Simulation summary

PBEsol run on intermetallic PtFe (R3̄m), biaxially strained by -3% in the (0001) plane (remark: not the ground state) finished: cell length a = 2.604 Å, c lattice constant = 26.18 Å, calculated density = 16.27 g/cm³, ⟨dNN⟩ = 2.540 Å, shortest bond length from Pt to its first coordination sphere = 2.604 Å, longest Pt–neighbour distance in the first coordination sphere = 2.902 Å; vs experimental value: unstrained PtFe (P4/mmm): density = 15.5 g/cm³ (equiatomic permanent-magnet alloy)
LAK run on Au1 In1 S1 Te1 (I2₁2₁2₁) (remark: doubtful: it includes the strain energy of another functional's geometry) finished: formation energy from the elements = -0.4 eV atom⁻¹
HSE06 run on PbSe (lead selenide), freestanding sheet, uniaxial strain of +1% in the sheet plane, transverse to the shortest primitive vector finished: calculated E_gap = 1.6 eV
r2SCAN run on TiN (titanium nitride) (P6₃/mmc) finished: volume per atom = 10 Å³/atom; vs experimental value: TiN (Fm-3m): volume = 9.51 Å³/atom (diffraction)
MS2 run on ordered Si₀.₅Sn₀.₅ (P3̄m1) finished: volume per atom = 27 Å³/atom
MACE-MPA-0+D3(BJ) (machine-learned potential) run on Br2 Ge1 La2 (R3̄m), in the unit cell of La₂GeI₂ finished: bulk elastic modulus = 11 GPa
HSE06@PBE run on YAP (yttrium orthoaluminate) finished: calculated E_gap = 7.7 eV
SevenNet-0 (machine-learned potential) run on neodymium copper sulfide Nd₂CuS₄ (I4/mmm) finished: volume per atom = 21 Å³/atom